| crystal | space group | system | observed | theory | remark | highest phonon wavenumber at q = 0 (without LO–TO splitting) [1/cm] |
|---|---|---|---|---|---|---|
| LiCuAl2 | P-3m1 | - | - | PET-MAD-S 1.6 (machine-learned potential) | without LO-TO splitting | 434 |
| Sr2ZrSnO6 | Amm2 | - | - | rigid-ion Morse (force field) | doubtful; without LO-TO splitting | 918 |
| InGaAlP3 | Imm2 | +1% biaxial strain in the (001) plane | - | DFT (PBEsol) | without LO-TO splitting | 418 |
| trigonal Cd2MgTe3 | P3m1 | - | - | DFT (PBEsol) | without LO-TO splitting | 256 |
| SnSi3O8 | C2/m | - | - | DFT (r2SCAN) | without LO-TO splitting | 901 |
| zinc-blende gallium(III) phosphide | F-43m | +1% axial strain in the [110] direction | unstrained GaP (zincblende, F-43m): highest zone-centre phonon 365 cm⁻¹ (quoted experimental phonon frequency) | GFN1-xTB (tight binding) | without LO-TO splitting | 301 |
| HfTaC2 | P4/mmm | - | - | DFT (PBEsol) | without LO-TO splitting | 640 |
| hexagonal Sc2Ca2CAs2 | P-6m2 | +3.6% axial strain in the [0001] direction | - | DFT (r2SCAN) | without LO-TO splitting | 396 |
| SnSi3 | P-4m2 | -1.5% biaxial strain in the (001) plane | - | GFN1-xTB (tight binding) | without LO-TO splitting | 466 |
| orthorhombic barium titanium oxide | Amm2 | - | highest zone-centre phonon 532 cm⁻¹ (Raman scattering) | DFT (PBEsol) | without LO-TO splitting | 513 |
| antiperovskite Sr3NSb | Pm-3m | - | - | MACE-MPA-0 (machine-learned potential) | without LO-TO splitting | 198 |
| L12 AuNi3 | - | - | - | EAM (force field) | without LO-TO splitting | 249 |
| monoclinic VTiSiGe | Pm | - | - | PET-MAD-S 1.6 (machine-learned potential) | without LO-TO splitting | 369 |
| orthorhombic YRbOTe | Pmm2 | - | - | PET-OMat-S+D3(BJ) (machine-learned potential) | without LO-TO splitting | 389 |
| zinc-blende ZnS | - | -0.75% equibiaxial strain in (110) | unstrained ZnS (F-43m): highest zone-centre phonon 278 cm⁻¹ (at 16 K, by Raman scattering) | DFT (PBEsol) | without LO-TO splitting | 286 |
| tetragonal SnNbBa2O6 | P4/mmm | - | - | SevenNet-l3i5 (machine-learned potential) | without LO-TO splitting | 554 |
| alpha-bismuth fluoride | - | - | - | DFT (LDA) | without LO-TO splitting | 364 |
| rock-salt VC | Fm-3m | +2% biaxial strain in the (001) plane | - | DFT (PBEsol) | without LO-TO splitting | 595 |
| trigonal Zn2HgCdS4 | P3m1 | - | - | Stillinger-Weber (force field) | without LO-TO splitting | 449 |
| AuPZr2O6 | P4/mmm | - | - | MACE-MPA-0 (machine-learned potential) | without LO-TO splitting | 709 |
| hexagonal CaBaO2 | P-6m2 | - | - | DFT (PBEsol) | without LO-TO splitting | 471 |
| BeGa2O4 | P21/m | +3.6% biaxial strain in the (001) plane, other dimensions held | - | DFT (PBE) | without LO-TO splitting | 756 |
| hexagonal BiBaLi | P-62m | - | - | PBE+D3(BJ) | without LO-TO splitting | 258 |
| monoclinic Mo7WN8 | Cm | - | - | MACE-MPA-0 (machine-learned potential) | doubtful; without LO-TO splitting | 660 |
| orthorhombic stannic oxide | Pbcn | keeping the TiO2 lattice | unstrained SnO2 (rutile, P42/mnm): highest zone-centre phonon 779.5 cm⁻¹ (powder, 80 K, Raman spectroscopy) | rigid-ion Morse (force field) | without LO-TO splitting | 984 |
| Ga2AlP3 | P3m1 | +1.2% biaxial strain in the (0001) plane | - | MACE-MPA-0+D3(BJ) (machine-learned potential) | without LO-TO splitting | 443 |
| SiO2 | I4/mcm | - | SiO2 (rutile (stishovite), P42/mnm): highest zone-centre phonon 967 cm⁻¹ (Raman scattering) | PBE+D3(BJ) | without LO-TO splitting | 1016 |
| TiS | P63/mmc | +2.25% biaxial strain in the (0001) plane, other dimensions held | - | PET-OMAD-S (machine-learned potential) | without LO-TO splitting | 326 |
| orthorhombic Hf2SrCaO6 | Amm2 | - | - | DFT (PBEsol) | without LO-TO splitting | 814 |
| hexagonal aluminum orthovanadate | P63mc | - | - | SevenNet-l3i5 (machine-learned potential) | without LO-TO splitting | 1022 |
| molybdenum(IV) sulfide | - | 2D form, biaxial in-plane strain ε = +2.4% | - | DFT (r2SCAN) | without LO-TO splitting | 455 |
| hexagonal nickel | P63/mmc | - | - | PET-OMat-S (machine-learned potential) | without LO-TO splitting | 298 |